crystal & space group & system & method & remark & mean atomic volume [Å³/atom] & expt. \\
\hline
ZrNiSi2 & Cmcm & - & HSE & - & 14.4 & - \\
BeCu2ZrS4 & Fmm2 & - & HSE & - & 18.6 & - \\
Pb3SnHgSe5 & R3m & - & OFR2 & - & 26.9 & - \\
K2PbMnV2O8 & P-3m1 & - & PET-OMat-S (machine-learned potential) & - & 15.1 & - \\
Ge2MnTe4 & R-3m & +1% equibiaxial strain in (0001) & r2SCAN+rVV10 & - & 27.6 & - \\
TaZnAl2 & P4/mmm & - & GGA-PBEsol & - & 15.1 & - \\
Nb2Ru3Co & R-3m & - & GGA-PBEsol & - & 14.5 & - \\
BaNiC2O6 & R-3m & - & r²SCAN & not the ground state & 12.0 & - \\
C7H4NiO2S7 & C2/c & under 2 GPa & MACE-MPA-0+D3(BJ) (machine-learned potential) & - & 14.4 & C7H4NiO2S7 (C2/c) at ambient pressure: volume = 15.38 Å³/atom (diffraction) \\
HfNbGaC & P-6m2 & - & HSEsol & - & 14.9 & - \\
Zr2NiSbP & P63/mmc & +1.2% equibiaxial strain in (0001) & GGA-PBEsol & - & 18.1 & - \\
Ta4Ru2NiAl9 & P4mm & - & HSE12s & - & 15.1 & - \\
MgCdHg2Se4 & P3m1 & -3% equibiaxial strain in (0001) & PET-OMAD-S (machine-learned potential) & - & 27.1 & - \\
Ta4InSnC2 & P-6m2 & - & HSEsol & - & 15.2 & - \\
PdSe2 & P21/c & -2% equibiaxial strain in (010) & rVV10 & - & 22.1 & unstrained PdSe2 (Pbca): volume = 21.20 Å³/atom (diffraction) \\
Na2AlNiO4 & P2/m & - & MACE-MPA-0 (machine-learned potential) & not the ground state & 10.1 & - \\
Magnéli phase V8O15 & - & uniaxial strain ∥ [010]: +1.5% & r²SCAN & - & 10.0 & unstrained V8O15 (P-1): volume = 9.90 Å³/atom (diffraction) \\
ordered AlTe0.5S0.5 & P4/mmm & - & MACE-MPA-0 (machine-learned potential) & - & 21.8 & - \\
Sn4S5Te3 & P3m1 & +1% uniaxial strain along [1-100] & r2SCAN+D3(BJ) & - & 26.4 & - \\
δ-WC & - & - & MACE-MPA-0 (machine-learned potential) & - & 10.2 & volume = 10.38 Å³/atom (300 K, diffraction) \\
Ag3AsSe4 & P-43m & - & r²SCAN & - & 26.1 & - \\
Ti2CoNi & I4/mmm & - & r²SCAN & - & 13.2 & - \\
anti-La2O3-type Mg3N2 & - & +1.5% equibiaxial strain in (11-20) & r²SCAN & - & 11.7 & - \\
pyrite-type PtP2 & - & - & PET-MAD-S 1.6 (machine-learned potential) & - & 15.7 & volume = 15.40 Å³/atom (diffraction) \\